Calculations on the (001) surface of diamond cubic Si (Fd-3m) (14.9 Å film, hydrogen-capped) with DFT (LDA) yield a calculated band gap of 0.85 eV. Experimentally, bulk Si (Fd-3m) has a band gap of 1.17 eV (0 K).
Calculations on a two-dimensional crystal of ordered GaSe0.5S0.5 (#156) (thickness 1 layer) with HSE06@PBE yield a calculated band gap of 3.15 eV.
Calculations on MgZnBiSbN4 (#119) with DFT-r2SCAN yield a calculated band gap of 0.00 eV.
With GLLB-SC, we obtain for the (001) surface of rock-salt AgCl (Fm-3m) (22.2 Å film) a calculated band gap of 2.52 eV. In the lab, bulk AgCl (Fm-3m) shows a band gap of 3.3 eV (approximate).
With DFT-r2SCAN, we obtain for a (0001)-oriented film of silver (film thickness ~7 Å) a calculated band gap of 0.00 eV.
Calculations on a two-dimensional crystal of BiSb5Se2Te7 (#8) (thickness 1 layer) with HSE06@PBE yield a calculated band gap of 1.00 eV.
With HSE06@PBE, we obtain for a (010) slab of GaAlO3 (#9) (5.6 Å thick film) a calculated band gap of 4.93 eV. In experiments on GaAlO3 (alloy, R-3c), the band gap is 6.45 eV (film, XPS energy-loss onset).
With r²SCAN+rVV10, we obtain for a (010) slab of Ga3AlN3P (#8) (5.0 Å thick film) a calculated band gap of 1.68 eV.
With PBE+D3(BJ), we obtain for ordered Nb0.5Ta0.5O2 (#8) a calculated band gap of 0.00 eV.
Calculations on ferroelectric lithium tantalate (#161) with DFT-PBE yield a calculated band gap of 3.81 eV. Experimentally, it has a band gap of 4.64 eV (optical absorption edge).
With PBE+D3(BJ), we obtain for a two-dimensional crystal of Bi2InSbTe6 (#6) (thickness 1 layer) a calculated band gap of 0.35 eV.
Calculations on the (10-10) surface of wurtzite HgTe (P63mc) (16.0 Å film) with revPBE yield a calculated band gap of 0.26 eV. In the lab, bulk HgTe (zincblende, F-43m) shows a band gap of 0.0 eV (298 K, zero-gap, direct).
Calculations on a two-dimensional crystal of 1T-tin diselenide (#164) (thickness 1 layer) with PBEsol+D3(BJ) yield a calculated band gap of 0.78 eV. In the lab, bulk SnSe2 (P-3m1) shows a band gap of 1.0 eV.
Calculations on a two-dimensional crystal of ordered Bi2Te1.5S1.5 with PBE+rVV10L yield a calculated band gap of 0.47 eV.
With DFT-PBE, we obtain for a (010) slab of NbW (#67) (4.5 Å thick film) a calculated band gap of 0.00 eV.
With DFT-PBE, we obtain for RuCuAl4 (#97) a calculated band gap of 0.00 eV.
With DFT (LDA), we obtain for a (001) slab of Co2Cu3 (#71) (6.3 Å thick film) a calculated band gap of 0.00 eV.
With DFT-PBE, we obtain for the (111) surface of L12 TaIr3 (Pm-3m) (4.5 Å film) a calculated band gap of 0.00 eV.
Calculations on a two-dimensional crystal of germanium selenide with DFT-r2SCAN yield a calculated band gap of 1.30 eV.
With revPBE, we obtain for ordered PtS0.75Se0.75Te0.5 (#6) a calculated band gap of 0.00 eV.
With HSE06@PBE, we obtain for Ga4Al2SbPAs4 (#5) a calculated band gap of 1.31 eV.
With PBEsol0, we obtain for ScGaN2 (P3m1) a calculated band gap of 4.10 eV.
With DFT-r2SCAN, we obtain for a (11-20) slab of Mg3SSeTe (#156) (4.2 Å thick film) a calculated band gap of 3.54 eV.
Calculations on a (010) slab of FeB-type YPt (#62) (6.7 Å thick film) with r²SCAN+rVV10 yield a calculated band gap of 0.00 eV.
With WC, we obtain for TiSi3O8 (#156) a calculated band gap of 4.24 eV.
Calculations on ZrGeTe4 (#36) with HSE06@PBE yield a calculated band gap of 0.92 eV. In experiments on it, the band gap is 0.5 eV (photoresponse onset).
With DFT-PBEsol, we obtain for a (11-20) slab of CdHgZnTe3 (#156) (9.0 Å thick film) a calculated band gap of 1.20 eV.
With HSE06@PBE, we obtain for InGaAlP3 (#20) a calculated band gap of 2.24 eV.
With DFT-HSE06, we obtain for YAl2N3 (Cmc21) a calculated band gap of 3.48 eV.
With DFT-r2SCAN, we obtain for a (001) slab of tetragonal cesium superoxide (#139) (14.3 Å thick film) a calculated band gap of 0.00 eV.
With DFT-PBE, we obtain for a (010) slab of ScInS3 (#8) (7.6 Å thick film) a calculated band gap of 1.51 eV.
With DFT-PBE, we obtain for the (001) surface of Na5Cl3Br2 (C2/m) (12.8 Å film) a calculated band gap of 4.50 eV.